{"compound": "GeSc4Te7", "space_group": "#164", "system": "+0.8% biaxial strain parallel to (0001)", "method": "DFT (PBE)", "mean electron mass [m_e]": 0.63}
{"compound": "ordered Sn0.5Ge0.5", "space_group": "#216", "method": "PBE+SOC", "remark": "doubtful", "density of states within about 0.2 eV of the Fermi level [states/eV per atom]": 0.062}
{"compound": "ordered Hf0.5Ti0.5WSi2", "space_group": "#6", "method": "PET-OMat-S (machine-learned potential)", "lowest optical phonon at the zone centre (negative if imaginary) [cm⁻¹]": 116.3}
{"compound": "Mg5HgSTe2Se3", "space_group": "#8", "method": "HSE06@PBE", "theoretical smallest direct gap [eV]": 2.217}
{"compound": "CdHgS2", "space_group": "P3m1", "system": "-3.6% biaxial strain in the (10-10) plane", "method": "DFT (PBE)", "remark": "without LO-TO splitting", "top optical phonon [cm-1]": 302}
{"compound": "ZrFe6Si6", "space_group": "#65", "system": "uniaxial strain ε = +1.5% along [1-100]", "method": "DFT (r2SCAN)", "net moment [μB/atom]": 0.00}
{"compound": "NaScHf2O6", "space_group": "I-42m", "method": "MACE-MPA-0+D3(BJ) (machine-learned potential)", "volume [Å³/atom]": 12.3}
{"compound": "Ag3AlGa2S3Se3", "space_group": "Cm", "method": "DFT (LDA)", "density of states within about 0.4 eV of the Fermi level [states/eV per atom]": 0.457}
{"compound": "MgZnO2", "space_group": "P3m1", "system": "+1.5% biaxial strain in the (0001) plane, other dimensions held", "method": "GW (G0W0@PBE)", "theoretical band gap [eV]": 3.28, "lab value": "MgZnO2 (alloy, P63mc): band gap 4.5 eV (film)"}
{"compound": "Y2Sc3N5", "space_group": "#166", "method": "LAK", "theoretical band gap [eV]": 0.54}
{"compound": "LiAg3", "space_group": "#194", "method": "DFT (PBEsol)", "density of states at the Fermi level [states/eV per atom]": 0.317}
{"compound": "ScInAlN3", "space_group": "C2/m", "method": "SevenNet-l3i5 (machine-learned potential)", "bulk modulus [GPa]": 177}
{"compound": "CsMnI3", "space_group": "#194", "system": "-3.6% biaxial strain parallel to (0001)", "method": "DFT (r2SCAN)", "strain normal to the (0001) plane [%]": 1.139}
{"compound": "YSc2In3N6", "space_group": "#8", "method": "DFT (PBEsol)", "mean electron mass [m_e]": 0.15}
{"compound": "LiCuIn2Te4", "space_group": "#82", "method": "PET-MAD-S 1.6 (machine-learned potential)", "volume [Å³/atom]": 31.5}
{"compound": "In4N3Sb", "space_group": "P3m1", "system": "at 2 GPa", "method": "DFT (r2SCAN)", "volume [Å³/atom]": 19.3}
{"compound": "hexagonal delafossite CuScO2", "method": "rev-vdW-DF2", "theoretical band gap [eV]": 2.37, "lab value": "CuScO2 (phase not stated): optical gap 3.3 eV"}
{"compound": "Sn2ZrTiO6", "space_group": "R3m", "method": "SevenNet-l3i5 (machine-learned potential)", "volume [Å³/atom]": 14.2}
{"compound": "MnFe5Se6", "space_group": "#164", "method": "DFT (PBE)", "net moment [μB/atom]": 0.20}
{"compound": "AuSn2Sb2", "space_group": "C222", "method": "DFT (r2SCAN)", "energy of formation [eV/atom]": 0.12}
{"compound": "ordered SnS1.5Se0.5", "system": "2D form, uniaxial strain εxx = +6%, x ∥ shortest lattice vector", "method": "DFT (LDA)", "theoretical smallest direct gap [eV]": 0.943}
{"compound": "CoPd", "space_group": "#187", "system": "under uniaxial strain of +1.5% in the [0001] direction, other dimensions fixed", "method": "EAM (force field)", "remark": "without LO-TO splitting", "top optical phonon [cm-1]": 247}
{"compound": "ordered Mg0.6Zn0.4O", "space_group": "#12", "system": "(001) biaxial strain, ε∥ = +1.6%, ε⊥ = 0", "method": "DFT (PBE)", "remark": "doubtful", "hole mass (harmonic mean over directions) [m_e]": 0.996}
{"compound": "Cd5ZnS6", "space_group": "#156", "method": "DFT (PBEsol)", "volume [Å³/atom]": 23.8}